Simulation summary

Task: estimate the r2SCAN result for Sr3Sn5 in Cmcm.
Answer: Fermi-surface variation of the superconducting energy gap Δ calculated with r2SCAN 25 %, clean-limit coherence length (r2SCAN) 400 nm, clean-limit London penetration depth (r2SCAN) 89 nm, λ⟨ω²⟩ 61.9 meV² and logarithmic average phonon frequency ω_log in r2SCAN 9.3 meV

Task: estimate the derived from AMSET without the carriers' screening of phonons (r2SCAN's bands fitted to HSE06's, with spin-orbit coupling), and from the phonons' Boltzmann equation (r2SCAN+rVV10) result for Mg₅Te₄S in I-4 (temperature: 300).
Answer: maximum n-type thermoelectric figure of merit at 900 K (κ_L scaled from 300 K) 0.274

Q: What does r2SCAN give for Mg₃CdS₄ in P-43m?
A: The LTC in the direction of easiest heat flow at 300 K from the phonon Boltzmann equation at the r2SCAN level is 12.69 W/m·K and the r2SCAN isotope effect P = (κ_pure − κ_nat)/κ_nat on the lattice thermal conductivity at 300 K is 3.39 %.

Q: What does PBEsol give for B2 MgAg in Pm-3m?
A: The line resistivity at 8 nm linewidth and 300 K (square cross-section) is 12.8 micro-ohm cm.

Task: estimate the r2SCAN result for NaZn₂GaTe₄ in I-42m.
Answer: theoretical energy band gap 1.50 eV

Task: estimate the r2SCAN result for WRu₇ in P-6m2.
Answer: formation enthalpy -0.04 eV/atom

Task: estimate the r2SCAN result for CsCl-type ZrIr.
Answer: √⟨v_F²⟩ 6.70 10⁵ m/s, a-axis plasma frequency 7.50 eV, ω_p,b 7.50 eV and ω_p (E ∥ c) 7.50 eV

Q: What does r2SCAN give for the (210) facet of Ca₆HfO₈ in Fm-3m?
A: The γ_surf is 1.34 J m⁻².

Task: estimate the G0W0 from r2SCAN, with spin-orbit coupling where it matters, at 300 K result for GeNb2O6 in C2/c.
Answer: conduction-band density of states mass from G₀W₀ 4.02 m_e

Q: What does r2SCAN give for InAl₂P₃ in Cmc2₁?
A: The magnetic moment is 0.00 μ_B/atom.

Q: What does Boltzmann equation in the hybrid HSE06 give for Mn₂TiO₆ in P-31m (remark: without scattering by spins)?
A: The lattice thermal conductivity anisotropy ratio κ_max/κ_min at 300 K (BTE, HSE06) is 1.18, the lattice thermal conductivity along the least conductive direction at 300 K (BTE, HSE06) is 9.10 W/m·K and the Tr(κ_ph)/3 at 300 K at the HSE06 level is 10.18 W/m·K.

Q: What does r2SCAN give for MnCo3B4 in Pm?
A: The maximum local magnetic moment is 2.20 μ_B, the spontaneous magnetization is 0.42 T, the modulus of the electron spin polarization P(E_F) is 64 % and the energy by which FM order is favored over the best competing order is 12 meV per magnetic atom.
When Co0.75Mn0.25B (alloy, Pnma) is measured, the saturation moment per atom is 0.2646 μB (VSM).

Task: estimate the Meep, on r2SCAN+rVV10 result for SiTe in R3m (gap: HSE06, wavelength: 248, period: 100, width: 30, height: 150).
Answer: WGP ER (λ = 248 nm) 18.7 dB and transmittance of the wire-grid polariser at a wavelength of 248 nm 43 %

Task: estimate the r2SCAN result for Y4BTe3 in Cmmm.
Answer: mass per unit volume 5.71 g/cc, E_hull (compound itself excluded from the hull) 42 meV/atom, atomization energy per atom 4.98 eV/atom and total DOS at the Fermi energy 0.30 per eV per atom

Q: What does r2SCAN+U give for Gd₃YV₄O₁₆ in C222 (remark: without scattering by spins)?
A: The κ_ph,a (300 K, r2SCAN+U BTE) is 7.39 W/m·K, the lattice thermal conductivity along the b axis at 300 K (BTE, r2SCAN+U) is 6.05 W/m·K, the lattice thermal conductivity along the c axis at 300 K (BTE, r2SCAN+U) is 5.89 W/m·K, the phonon thermal conductivity κ_ph in the direction where it is highest, from the Boltzmann equation with r2SCAN+U at 300 K is 7.39 W/m·K and the κ_l,avg (300 K, isotopically pure, BTE, r²SCAN+U) is 6.46 W/m·K.

Q: What does r2SCAN's bands fitted to HSE06's (with spin-orbit coupling) give for Tl₂Hg₃Te₄ in C2/c?
A: The band-gap energy of the bands employed, from HSE06 with spin-orbit coupling (SOC) is 1.13 eV.